Computed values

Zr$_3$C$_2$ [R$\bar{3}$m, No. 166], single chromium impurity atom / r2SCAN / Cr solution energy E$_{sol}$: 1.77 eV / solution energy of Cr referenced to its chemical potential at saturation: 1.77 eV / change in supercell volume due to one Cr atom: -5.2 Å^3
Hf5Si4 [P41212], interstitial F / r2SCAN / E$_{bind}$ (single F interstitial): 2.84 eV / lattice volume expansion due to a single fluorine interstitial: 9.0 Å^3 / ΔM$_{tot}$ of the cell on adding one F atom: 0.00 μ_B
Ta7Al [Im-3m] / r2SCAN / cell volume per atom: 17.7 Å³/atom
WB31N32 [C2] / r²SCAN+rVV10 (remark: the magnetic order is undecided) / largest local moment: 0.30 μ_B / magnetic polarization J: 0.00 T / ferromagnetic stabilization energy relative to the lowest competing magnetic order: 0.0 meV per magnetic atom
Zn$_4$CdO$_5$ [I$\bar{4}$m2, No. 119] / the study of doping limits (r²SCAN, against HSE06's band edges) / E$_{CBM}$ − E$_{pin}$ for n-type doping: -1.69 eV / p-type dopability limit above the valence band edge: 0.12 eV
Ge$_3$Te$_2$S [P$\bar{3}$m1, No. 164] / r²SCAN+rVV10 / cell volume per atom: 23.8 Å³/atom
NiSn(BO3)2 [R-3], neutral O vacancy, O-rich / r²SCAN+U / ΔE$_f$: 5.73 eV
BaAu5 [P6/mmm], compare: mixture / LDA / LDA equilibrium volume: 20.74 Å³/atom / LDA-calculated formation enthalpy ΔH$_f$ at 0 K: -0.452 eV atom⁻¹ [expt.: volume = 21.23 Å³/atom (diffraction)]
Al$_3$AgAs$_2$Te$_2$ [P$\bar{4}$m2, No. 115], pair: Ag Al / a learned potential, in random cells that it relaxed and DFT didn't / chemical ordering energy from an ML potential on its own optimized structures, without DFT reoptimization: 157 meV/atom
Au$_2$Ca$_4$SrO$_8$ [I4/mmm, No. 139] / r2SCAN / density ρ: 6.27 g/cm^3 / E$_{hull}$ (compound itself excluded from the hull): 61 meV/atom / E$_{coh}$ per atom: 4.87 eV atom⁻¹
GaZr$_3$C [Cmcm, No. 63], (1 3 0) surface plane / PBEsol / surface energy γ: 1.94 J/m2
NdGaO3 [Pnma] / r2SCAN / density ρ: 7.52 g/cm^3 / E$_{hull}$ (compound itself excluded from the hull): -1 meV/atom [expt.: density = 7.57 g/cm³ (orthorhombic, single crystal)]
CoMoTi$_4$ [P3m1, No. 156] / r2SCAN / cell volume per atom: 15.4 Å³/atom
La$_5$Te$_4$I [R$\bar{3}$m, No. 166] / r²SCAN+rVV10 / modulus of rigidity: 21 GPa / Young's modulus E: 56 GPa
ZrFeSi [Pnma] / r2SCAN / modulus of rigidity: 97 GPa / Young's modulus E: 240 GPa
WZr$_5$Ba$_{24}$O$_{36}$ [P$\bar{3}$, No. 147], (1 0 $\bar{1}$) surface plane / r2SCAN (remark: perhaps lowered by a distortion) / surface energy γ: 0.71 J/m2
Pd8Ge2Sb [C2/m] / r2SCAN / modulus of rigidity: 35 GPa / Young's modulus E: 97 GPa
Sc$_2$LiO$_3$ [Immm, No. 71] / r2SCAN / modulus of rigidity: 111 GPa / Young's modulus E: 270 GPa
zircon-type CrLuO$_4$ / r²SCANh / largest local moment: 0.79 μ_B / magnetic polarization J: 0.15 T / ferromagnetic stabilization energy relative to the lowest competing magnetic order: 3 meV per magnetic atom
Al$_2$SrSiO$_3$N$_2$ [P2$_1$2$_1$2$_1$, No. 19], (0 0 1) surface plane / DD-RSH-CAM, as a correction to r²SCAN / DD-RSH-CAM electron affinity: -0.02 eV / ionisation potential of the most stable crystal face calculated with DD-RSH-CAM: 6.74 eV
Al$_2$Cu$_3$Li$_3$ [R3m, No. 160] / r2SCAN / K$_0$: 73 GPa
Ta$_2$HfN [P4/nmm, No. 129], (0 0 1) surface plane / r2SCAN / E$_{ad}$ of H using r²SCAN: 0.03 eV / E$_{ad}$ of N using r²SCAN: 0.65 eV / difference in adsorption energies (H minus N) at the r²SCAN level: -0.63 eV
SnZrCu$_2$ [P6$_3$/mmc, No. 194], (11$\bar{2}$0) surface plane / RPBE / E$_{ads}$(H) from RPBE: -0.49 eV / E$_{ads}$(O) from RPBE: -0.96 eV / RPBE adsorption energy difference E$_{ads}$(H) − E$_{ads}$(O): 0.46 eV
Cr$_2$Ga$_4$O$_9$ [P$\bar{3}$c1, No. 165] / r²SCAN+U / largest local moment: 2.42 μ_B / magnetic polarization J: 0.00 T / ferromagnetic stabilization energy relative to the lowest competing magnetic order: -19.8 meV per magnetic atom
W$_4$Sr$_7$O$_{19}$ [C2/m, No. 12] / r²SCAN+rVV10 / K$_0$: 120 GPa
Al$_2$Cu$_2$Te$_3$S [C2, No. 5] / r2SCAN / modulus of rigidity: 29 GPa / Young's modulus E: 76 GPa
GaMn$_6$V$_5$ [Immm, No. 71], non-spin-polarized / r2SCAN / modulus of rigidity: 116 GPa / Young's modulus E: 301 GPa
Ba2V3O9 [P21], (001) surface / r2SCAN / valence band maximum below the vacuum level: 4.73 eV
In$_{20}$La$_{12}$O$_{47}$S [P1, No. 1] / HSE06 / net magnetic moment μ: 0.00 Bohr magnetons per atom
CaSb$_2$F$_8$ [C2/m, No. 12] / r²SCAN+rVV10 / K$_0$: 33 GPa
HfNi$_2$Ge [Fm$\bar{3}$m, No. 225], (1 1 1) surface plane, non-spin-polarized / r2SCAN / work function φ: 4.85 eV
3C-silicon carbide / r2SCAN / energy separation to the next conduction band at the CBM: 3.11 eV / smallest separation ΔE$_{min}$ to the next band for near-edge hole states: 0.00 eV / hole effective mass in the lightest direction: 0.65 m0 / largest principal effective mass of holes: 0.65 m0 / abs(E$_v$↑ − E$_v$↓): 0.00 eV / splitting between the top two valence bands at the VBM: 0.00 eV [expt.: hole mass = 0.45 m_e (3C)]